According to r2SCAN, against HSE06's band edges, the S_i defect in Ba4Ti3O10 (Fmm2) has a defect's donor level, below the conduction-band bottom of 2.32 eV and a defect's deepest level, from the nearer band edge of 1.52 eV.
According to r2SCAN+rVV10, Sc5Hf5Ge6 (Amm2) has a formation energy of -0.8 eV/atom.
At the DFT (r2SCAN) level, Zr5C4O (R-3m) shows a formation energy of -1.4 eV/atom.
At the hybrid DFT (HSE06) level, Tl3LaO6 (P2_1/m) shows a computed least direct gap of 1.45 eV and a computed band gap with spin-orbit coupling of 1.25 eV.
At the r2SCAN+rVV10 level, Ag2HgSiSe3S (Pmn2_1) shows a density of 6.08 g/cm³, an energy above competing phases of 30 meV/atom and a cohesive energy of 3.22 eV/atom.
At the DFT (r2SCAN) level, a (100)-oriented surface of MnFe4Ge (Cmmm) shows a work function of 4.6 eV.
According to r2SCAN+rVV10, Rb2Na16Ba (R3m) has a magnetic moment of 0.0 μB/atom.
According to r2SCANh, Ga16SbAs11P4 (I-42m) has a formation energy of -0.5 eV/atom.
As measured, AgNiO2 (2H hexagonal, charge-ordered sqrt3 x sqrt3 cell, P6322) has an ordered moment of 1.522 μB (for Ni, 4 K, neutron powder diffraction). According to DFT (r2SCAN), 3R-AgNiO2 (R-3m) (remark: the magnetic order is undecided) has a largest atomic moment of 0.98 μB, a magnetisation of 0.26 T, a size of the spin polarisation at Fermi level of 100 % and a lead of parallel spins over the best other order of 1 meV per magnetic atom.
At the DFT (r2SCAN) level, SrPdSi (P6_3/mmc) shows a volume of 24 Å³/atom.
At the DFT (r2SCAN) level, Y12Re5C15 (P-62m) (remark: the magnetic order is undecided) shows a largest atomic moment of 0.02 μB, a magnetisation of 0.02 T and a size of the spin polarisation at Fermi level of 49 %.
According to hybrid DFT (HSE06), Tl2Ti4O9 (C2/m) has a formation energy of -2.7 eV/atom.
At the DFT (r2SCAN) level, Ba5Al5Sn (P-6m2) shows a magnetic moment of 0.0 μB/atom.
According to hybrid DFT (HSE06), KCuThS3 (Cmcm) has a formation energy of -1.7 eV/atom.
According to DFT (r2SCAN), the (010) surface of Fe5Co (Cmmm) has a work function of 4.9 eV.
At the DFT (r2SCAN) level, La2NiP (Cmcm) shows a volume of 26 Å³/atom.